- PdAg₆Zn₁₀ [P-31m, trigonal]: r2SCAN meta-GGA volume per atom 15.6 Å3/atom
- Gd₂PtBr₂ [R-3m, rhombohedral]: r2SCAN+rVV10 volume per atom 28.3 Å3/atom
- CsIOF₄ [Pnma, orthorhombic]: r2SCAN meta-GGA volume per atom 20.5 Å3/atom; vs experimental value: volume = 20.71 Å³/atom (diffraction)
- Sc4Ga3Si [Pmm2]: r2SCAN meta-GGA volume per atom 19.4 Å3/atom
- Ba₂PtAgN [P4/mmm, tetragonal]: r2SCAN+rVV10 volume per atom 25.3 Å3/atom
- Ti8Bi2Sb [C2/m]: r2SCAN meta-GGA volume per atom 18.8 Å3/atom
- Cs2BeHfSe4 [Fddd]: r2SCAN+rVV10 volume per atom 33.7 Å3/atom
- Ti₂CoCu [P4/mmm, tetragonal]: r2SCAN meta-GGA volume per atom 13.9 Å3/atom
- YCuAu₄Zn₂ [R-3m, rhombohedral]: r2SCAN meta-GGA volume per atom 17.7 Å3/atom
- Mg₁₄SiBi [P-6m2, hexagonal]: r2SCAN meta-GGA volume per atom 22.2 Å3/atom
- Ni₃InAs [Pmmn, orthorhombic]: r2SCAN meta-GGA volume per atom 13.7 Å3/atom
- Zr6Fe2Au [Immm]: r2SCAN meta-GGA volume per atom 19.9 Å3/atom
- Sc₂NiS [Cmcm, orthorhombic]: r2SCAN meta-GGA volume per atom 17.2 Å3/atom
- Sr₂MgPd₂Zn [Ibam, orthorhombic]: r2SCAN meta-GGA volume per atom 24.5 Å3/atom
- NpSi [Pnma, orthorhombic]: r2SCAN meta-GGA volume per atom 22.6 Å3/atom; vs experimental value: volume = 21.18 Å³/atom (diffraction)
- MgHfGa₂ [P4/mmm, tetragonal]: r2SCAN meta-GGA volume per atom 17.5 Å3/atom